ordered Sc0.5Ga0.5N in R-3m | WC | electron effective mass m* 0.49 m₀
Zn2STe in R3m, -1.5% uniaxial strain along [0001], other dimensions held | GLLB-SC | electron effective mass m* 0.17 m₀
ordered Ga0.5Al0.5N in R3m, -0.8% biaxial strain in the (0001) plane | DFT (PBE) | electron effective mass m* 0.23 m₀
calcite (calcium carbonate), at 5 GPa | r2SCAN+rVV10 | electron effective mass m* 1.79 m₀
GaAl2N3 in I4/mmm, -0.75% biaxial strain in the (100) plane | DFT (LDA) | electron effective mass m* 0.47 m₀
MgAl2O4 spinel in Fd-3m, -3% uniaxial strain along [001], other dimensions held | DFT (PBEsol) | electron effective mass m* 0.38 m₀
InScYN3 in P3m1 | LAK | electron effective mass m* 0.51 m₀
ordered Cs0.25K0.75I in Pm-3m | DFT (PBE) | electron effective mass m* 0.36 m₀
3C-SiC in F-43m, +2.4% uniaxial strain along [110], other dimensions held | MS2 (remark: doubtful: the result may have an error that comes from the set-up or the analysis) | electron effective mass m* 0.30 m₀; vs measured: unstrained SiC (zincblende, F-43m): electron mass 0.31 m_e
wurtzite zinc sulfide in P6_3mc, at 5 GPa | PBE+D3 | electron effective mass m* 0.19 m₀; vs measured: ZnS (P63mc) at ambient pressure: electron mass 0.28 m_e (experimental value quoted from Madelung's 1992 compilation)
In2ScAlN4 in I-4m2 | DFT (r2SCAN) | electron effective mass m* 0.18 m₀
ordered Ga0.5Al0.5P in P-4m2, +3.6% biaxial strain in the (110) plane, other dimensions held | optB88-vdW | electron effective mass m* 0.18 m₀
Al2AsSb in P-4m2, at 4 GPa | RPBE | electron effective mass m* 0.19 m₀
ZnBeSe2 in R3m, +1.5% biaxial strain in the (0001) plane, other dimensions held | DFT (PBE) | electron effective mass m* 0.16 m₀